At the PET-MAD-S 1.6 (machine-learned potential) level, Au1 Mg2 Sn1 (P4/mmm) shows a formation energy of -0.4 eV per atom.

According to r2SCAN+D3(BJ), kawazulite (Bi2Te2Se) has a calculated band gap of 0.5 eV. Experimentally, it has a band gap of 0.3 eV.

According to PBEsol, Ge1 O8 Sn1 Ti2 (Cmmm) has a hole mass (harmonic mean over directions) of 1.662 m_e, a shear modulus (Hill average) of 108.8 GPa, a Young's modulus (Hill average) of 279.3 GPa, a Poisson's ratio (Hill average) of 0.283 and a longitudinal speed of sound in a polycrystal of 8.145 km/s.

At the r2SCAN level, Bi2 Sc1 Ti2 Zr1 (I4mm) shows a formation energy of -0.4 eV per atom.

According to r2SCAN, As1 Cd1 N1 Th1 (R-3m) (+0.75% uniaxial strain along [11-20]) has a lowest optical phonon at the zone centre (negative if imaginary) of 60.73 cm⁻¹.

At the mBEEF level, Fe1 Pd5 Pt2 (I4/mmm) shows a volume of 14 Å³ per atom.

At the GW (G0W0 from HSE06) level, Ag1 Al2 Cu1 Se4 (I-42m) shows a calculated smallest direct gap of 1.968 eV.

According to r2SCAN+rVV10, Hf3 Se1 (Cmcm) (on the lattice of Ti3Se) has a density of states within about 0.2 eV of the Fermi level of 0.388 states/eV per atom.

According to MACE-MPA-0 (machine-learned potential), C3 Si7 (R3m) has a lowest optical phonon at the zone centre (negative if imaginary) of 42.81 cm⁻¹.

At the SevenNet-l3i5 (machine-learned potential) level, As1 Ga4 N3 (P3m1) (+3% biaxial strain in the (10-10) plane) shows an energy relative to the unstrained cell of 11.52 meV/atom and a mean in-plane stress, positive in tension of 4.262 GPa.

At the HSE12s level, Al2 Ga1 Ti3 (Cmmm) shows a lowest optical phonon at the zone centre (negative if imaginary) of 178.2 cm⁻¹.

At the HISS+SOC level, Cd1 S4 Zn3 (P3m1) shows a calculated band gap of 3.2 eV. Experimentally, Cd0.25Zn0.75S (alloy, P63mc) has a band gap of 3.2 eV (film, optical absorption).

At the LDA level, Al2 B1 P3 (I-4m2) (+2.25% shear strain between [110] and [001]) shows a calculated smallest direct gap of 0.949 eV.

According to HISS, Be5Sc (P6/mmm) has a calculated band gap of 0.0 eV.

According to HSE06, Co2 Mg2 Y1 (I4/mmm) has a net magnetic moment of 0.6 μB per atom.

At the TM level, Al1 As2 Ga3 Sb2 (Pmm2) (+1.6% biaxial strain in the (100) plane) (remark: doubtful: the gap is so narrow that the bands may be crossed or inverted) shows a calculated band gap of 0.1 eV.

According to HSE06, Al1 Ga1 Ir2 (P4/mmm) has a density of states within about 0.2 eV of the Fermi level of 0.175 states/eV per atom and a mean Fermi velocity of 5.726 10⁵ m/s.

According to r2SCAN+rVV10, Ge1 In1 Sb1 Te4 (R3m) (+2% biaxial strain in the (0001) plane) has a lattice constant a of 4.338 Å, a lattice constant c of 39.76 Å, a density of 6.301 g/cm³, a mean distance to the nearest neighbour of 2.965 Å, a shortest distance from Sb to its first shell of neighbours of 3.001 Å and a longest distance from Sb to its first shell of neighbours of 3.216 Å. Experiment gives unstrained Ge1 In1 Sb1 Te4 (trigonal) a density of 6.4722 g/cm³ (X-ray density from lattice parameters).

At the PBEsol level, Ga1 In3 Sc4 Sr4 (I4mm) shows a density of states within about 0.4 eV of the Fermi level of 0.777 states/eV per atom, a shear modulus (Hill average) of 18.41 GPa, a Young's modulus (Hill average) of 47.28 GPa, a highest zone-centre vibration of the computed cell of 223.5 cm⁻¹, an energy of mixing from SrScIn and SrScGa in the P4/nmm structure of 4.015 meV/atom and a Poisson's ratio (Hill average) of 0.284.

At the PET-MAD-S 1.6+D3(BJ) (machine-learned potential) level, Ba2SrNAs (P4/mmm) (remark: without LO-TO splitting) shows a highest zone-center phonon frequency of 198 cm⁻¹.

At the r2SCAN-L level, Al2 Ba1 Cu2 Mg1 (P-3m1) shows a formation energy of -0.2 eV per atom.

At the r2SCAN level, N1 Y1 (P6_3/mmc) (+1.5% shear strain between [1-100] and [11-20]) shows an energy relative to the unstrained cell of 0.255 meV/atom and a shear stress of 0.319 GPa.

At the PBEsol level, Al1 Ga3 N2 P2 (P3m1) (+1.5% uniaxial strain along [11-20], other dimensions held) (remark: doubtful) shows an electron-phonon coupling constant λ of 0.175 and an electrons' mean free path at 300 K of 23.17 nm.

According to PBEsol, As1 N6 Sb1 (R3) (+1% uniaxial strain along [11-20]) (remark: doubtful) has a mean electronic relative permittivity of 10.68 and a long-wavelength refractive index (mean over directions) of 3.268.